Within r2SCAN, harmonic, cubic Nb4BaK3O12 (Im-3m) is found to have a r2SCAN frequency of the lowest optical mode at Γ (negative values denote imaginary frequencies) of 62 1/cm, a r2SCAN wavenumber of the highest optical mode at Γ excluding the non-analytical term of 773 1/cm, an ω_min at cell-doubling q-points (r2SCAN, negative if imaginary) of 80 1/cm, a wavenumber of the largest imaginary mode at the r²SCAN level (written as negative, 0 if absent) of 0 1/cm, a maximum phonon energy ħω_max (r²SCAN) of 831 1/cm and a phonon DOS centroid (r2SCAN) of 313 1/cm.

tetragonal In7Ba2Ge (P-4m2) was studied in r²SCAN, where its calculated bandgap equals 0.00 eV.

Within r2SCANh, Zn15SnSi8O32 (P1) is found to have a V/N of 12.6 Å3/atom.

Within r2SCANh, tetragonal V8IrY7O32 (I-4) (remark: the magnetic order is undecided) is found to have a largest atom-resolved magnetic moment of 2.48 μ_B and a spontaneous magnetization of 0.08 T.

Within r²SCAN, monoclinic Fe3VSi2 (C2/m) (elements: metals) is found to have a formation energy of the most stable exchange antisite pair of 0.72 eV.

monoclinic InYS3 (P2_1/m) was studied in HSEsol, where its ΔEf equals -1.48 eV atom⁻¹.

A (001)-oriented surface of orthorhombic AlYC (Cmcm) was studied in vdW-DF3-opt2, where its electron work function equals 3.81 eV.

orthorhombic PdCa3Ge3 (Cmcm) was studied in r²SCAN, where its magnetic moment equals 0.00 Bohr magnetons per atom.

A (001)-oriented surface of tetragonal Cu2TlTe2 (I4/mmm) was studied in r²SCAN, where its E_ads of OH (r2SCAN) equals 0.45 eV, its E_ads of OOH (r2SCAN) equals 3.86 eV and its OH adsorption energy minus OOH adsorption energy with the r2SCAN meta-GGA functional equals -3.406 eV.

tetragonal Ni3Ca5 (I4/mcm) was studied in r²SCAN, where its ΔEf equals 0.00 eV atom⁻¹.

Within PBEsol, orthorhombic Hf3SiC (Cmcm) is found to have a V/N of 16.1 Å3/atom.

tetragonal ZnCdTe2 (P-4m2) was studied in r2SCAN+rVV10, where its calculated bandgap equals 1.38 eV.

Within r2SCAN+rVV10, the (10-1) surface of As4S4 (C2/c) is found to have an E_surf of 0.18 J m-2.

monoclinic W8Mg15PbO40 (Cm) was studied in r2SCANh, where its magnetic moment equals 0.00 Bohr magnetons per atom.

In experiments on CaF2 (Fm-3m), the volume is 13.59 Å³/atom (diffraction). Within HSE06, cubic calcium fluoride is found to have a V/N of 13.6 Å3/atom.

Within r²SCAN, the (110) surface of Y2Zr3Si4 (P41212) (slab: large) is found to have an Ead of O using r²SCAN of -3.669 eV.

Sn replacing Cu in monoclinic In2HgCu2S5 (Cm) was studied in the study of a defect (r2SCAN, along one configuration coordinate), where its full width at half maximum of the defect emission at 300 K equals 0.28 eV and its HR factor of the defect equals 12.3.

A (120)-oriented surface of orthorhombic Fe4YSi2 (Pnnm) was studied in r²SCAN, where its E_surf equals 1.90 J m-2.

A (11-20)-oriented surface of rhombohedral InZnPS (R3m) was studied in r²SCAN, where its E_surf equals 0.54 J m-2.

A (021)-oriented surface of orthorhombic LaGeBi (Cmcm) was studied in r2SCAN+rVV10, where its electron work function equals 4.27 eV.

Within r²SCAN, hexagonal PdMg3 (P6_3/mmc) is found to have a magnetic moment of 0.00 Bohr magnetons per atom.

orthorhombic Cu4La3Ge4 (Immm) was studied in r2SCAN+rVV10, where its crystal density equals 7.43 g/cm³, its cohesion energy equals 4.78 eV atom⁻¹ and its Fermi-level density of states equals 0.272 per eV per atom.

Tl4Bi (R-3m) was studied in r²SCAN, where its crystal density equals 11.11 g/cm³, its decomposition energy ΔEd (compound minus competing phases) equals 49 meV per atom, its cohesion energy equals 2.10 eV atom⁻¹ and its Fermi-level density of states equals 0.55 per eV per atom.

Within r2SCAN+rVV10, a neutral vacant Se site in orthorhombic HfAsSe (Immm) is found to have a change in total cell magnetization due to one vacancy of 0.00 μ_B.

Within r²SCAN, the (111) surface of Y2NiGaSn5 (Amm2) (no spin) is found to have an E_surf of 0.90 J m-2.

Within r²SCAN, a neutral vacant Pd site in orthorhombic Al9Pd2La3 (Imm2) (Pd-rich growth conditions) is found to have a formation energy E_f of 2.59 eV.

Within r2SCAN+rVV10, monoclinic SnZnCu2Te3S (Cm) is found to have a ΔEf of -0.31 eV atom⁻¹.

tetragonal AlCr4 (I4/mmm) was studied in r²SCAN, where its crystal density equals 5.85 g/cm³, its decomposition energy ΔEd (compound minus competing phases) equals 37 meV per atom, its cohesion energy equals 3.58 eV atom⁻¹ and its Fermi-level density of states equals 0.09 per eV per atom.

monoclinic Nb3LaO9 (P2_1/m) (non-spin-polarized) was studied in r²SCAN, where its V/N equals 14.1 Å3/atom.

Within r²SCAN, orthorhombic NiCoHf (Imma) is found to have an incompressibility of 182 GPa.

Ca2GaAlO5 (Ima2) was studied in HSE06, where its calculated smallest direct gap equals 4.56 eV and its calculated Eg (with SOC) equals 4.56 eV.

The (0001) surface of TlBi2Se4 (R-3m) was studied in RPBE, where its ΔE_ads(CO) at the RPBE level equals -0.01 eV.